When rutile TiO2 (space group P42/mnm) (+1% biaxial strain in the (001) plane) is calculated with DFT (PBEsol), the strain-induced change in total energy is 2.256 meV per atom and the avg. in-plane stress (+ = tension) is 3.544 GPa.

We ran PET-OMat-S+D3(BJ) (machine-learned potential) on CuAsCl4 (space group C2/m, monoclinic) and found that its formation enthalpy is -0.72 eV atom⁻¹.

We ran DFT (r2SCAN) on TaSi (space group Fm-3m) and found that its bulk modulus is 169 GPa.

When ordered SrHf0.5Zr0.5O3 (space group Pmm2, orthorhombic) is calculated with DFT (PBE) (remark: doubtful), the hole eff. mass (directional harmonic avg.) is 1.404 m0.

When Cd6SeSTe4 (space group P3, trigonal) (uniaxial [1-100] strain of +2.4%) is calculated with DFT (PBE), the electron effective mass m* is 0.06 m0.

As measured, ThO2 (Fm-3m) has an optical gap of 6.0 eV (approximate value). When ThO2 (space group P42/mnm) is calculated with PBE0, the calculated minimum direct band gap is 6.394 eV.

When MnHg (Pm-3m) is measured, the formation enthalpy is -1 kcal/mol. When B2 MnHg is calculated with PET-OMat-S (machine-learned potential), the formation enthalpy is 0.31 eV atom⁻¹.

When wurtzite AlSb (space group P63mc) (+1% biaxial strain in the (11-20) plane) is calculated with DFT (PBEsol), the wavenumber of the lowest-lying optical phonon at the Brillouin zone centre (negative if imaginary) is 45.57 cm⁻¹.

Measurements on unstrained CdS (sphalerite, F-43m) find a band gap of 2.42 eV (298 K). We ran GW (G0W0 from PBE) on zinc-blende CdS (space group F-43m, cubic) (+0.75% biaxial strain parallel to (111)) and found that its calculated minimum direct band gap is 1.869 eV.

We ran DFT (PBEsol) on VCo2 (space group P-3m1, trigonal) (same cell size and shape as VCr2) and found that its density of states at the Fermi level is 1.347 states/eV per atom, its Fermi velocity averaged over the Fermi surface is 2.100 10⁵ m/s, its spin polarization P close to the Fermi level is -22.23 % and its highest spin moment of any atom is 1.001 μ_B.

When NbWSSe3 (space group P3m1, trigonal) (-3% biaxial strain parallel to (0001)) is calculated with PBE+D3(BJ), the volume is 18.9 A^3/atom.

When InGaPAs (space group Pm) (-1.5% biaxial strain in the (100) plane) is calculated with PET-OMat-S (machine-learned potential), the strain-induced change in total energy is 4.797 meV per atom and the avg. in-plane stress (+ = tension) is -2.077 GPa.

When CeAuSn (space group P6_3mc, hexagonal) (uniaxial [0001] strain of +2%) is calculated with RPBE, the DOS within ~0.2 eV of E_F is 2.465 states/eV per atom, the spin polarization P close to the Fermi level is 95.70 % and the highest spin moment of any atom is 0.789 μ_B.

When MnSTe (space group P-6m2, hexagonal) is calculated with DFT (PBEsol), the net magnetization is 0.40 μ_B/atom.

When a sheet of PbPS3 is calculated with optB86b-vdW, the calculated minimum direct band gap is 2.119 eV.

When ordered GeS0.25Se0.5Te0.25 (space group Pm, monoclinic) (uniaxial [010] strain of -2.25%) is calculated with rev-vdW-DF2, the volume is 24.0 A^3/atom.

We ran DFT (r2SCAN) on Cd2Zn2Se3Te (space group Cm) (-3% biaxial strain in the (001) plane) and found that its volume is 26.3 A^3/atom.

When Ga2TeSe (space group P-6m2) (at 4 GPa) is calculated with PET-MAD-S 1.6+D3(BJ) (machine-learned potential), the volume is 24.5 A^3/atom.

We ran DFT (PBE) on Co2PtSi6 (space group P-3m1) and found that its volume is 13.9 A^3/atom.

When NaBaHfBiO6 (space group F-43m) is calculated with MACE-MPA-0 (machine-learned potential), the volume is 14.8 A^3/atom.

When HfPtS4 (space group P2/m, monoclinic) (uniaxial [100] strain of -2%) is calculated with MACE-MPA-0+D3(BJ) (machine-learned potential), the volume is 19.7 A^3/atom.

We ran PET-OMat-S (machine-learned potential) on MnCu3 (space group P4/mmm, tetragonal) (remark: not the ground state; without LO-TO splitting) and found that its top zone-centre optical mode is 249 cm⁻¹.

When MnFeNi (space group I4mm, tetragonal) is calculated with DFT (PBE) (remark: not the ground state), the a-axis length is 2.444 Å, the lattice parameter c is 11.14 Å, the density ρ is 8.462 g/cm3, the mean NN distance is 2.444 Å, the shortest center-to-vertex distance in the Ni coordination polyhedron is 2.444 Å and the longest Ni bond length in the first coordination shell is 2.535 Å.

We ran PET-MAD-S 1.6 (machine-learned potential) on ordered Hf0.75Zr0.25Se2 (space group C2/m, monoclinic) and found that its formation enthalpy is -1.43 eV atom⁻¹.

In the lab, InP (F-43m) shows a shear modulus of 36.5 GPa (zincblende, isotropic polycrystal average), a Young's modulus of 89 GPa, a C11 of 101.1 GPa (zincblende, 300 K), a C12 of 56.1 GPa and a C44 of 45.6 GPa (298 K). When zinc-blende InP (space group F-43m) is calculated with PET-OMAD-S (machine-learned potential), the arithmetic mean of the Voigt and Reuss shear moduli is 31.61 GPa, the Young's modulus (Voigt–Reuss–Hill average) is 81.32 GPa, the elastic stiffness coefficient c11 is 90.39 GPa, the elastic stiffness coefficient c12 is 49.94 GPa and the elastic stiffness coefficient c44 is 42.64 GPa.

When ordered MoS0.25Se1.75 (space group P3m1, trigonal) is calculated with GFN1-xTB (tight binding) (remark: doubtful: it relaxed to a cell whose proportions differ from the given one's by over 8%), the volume is 20.0 A^3/atom.

We ran DFT (PBE) on Na2H2BiI (space group Pm, monoclinic) and found that its volume is 25.1 A^3/atom.

We ran DFT (r2SCAN) on ordered SrZr0.5Ti0.5O3 (space group P4/mmm, tetragonal) and found that its volume is 13.2 A^3/atom.

When Cu2AsCl (space group P-6m2, hexagonal) (under 2 GPa) is calculated with PBE+D3(BJ), the a-axis length is 4.050 Å, the lattice parameter c is 15.78 Å, the density ρ is 5.278 g/cm3, the mean NN distance is 2.297 Å, the shortest center-to-vertex distance in the Cu coordination polyhedron is 2.338 Å and the longest Cu bond length in the first coordination shell is 2.559 Å.

We ran LAK on MoCrO6 (space group Amm2, orthorhombic) (-0.75% biaxial strain parallel to (001)) and found that its hole eff. mass (directional harmonic avg.) is 1.523 m0.

When ordered Cd0.5Zn0.5SnO3 (space group R3, rhombohedral) is calculated with PBE0@PBE, the calculated electronic band gap is 3.64 eV.

We ran DFT (PBEsol) on Cu2InAlO4 (space group P-6m2) (+2% uniaxial strain along [0001]) and found that its average transverse strain is -0.729 %.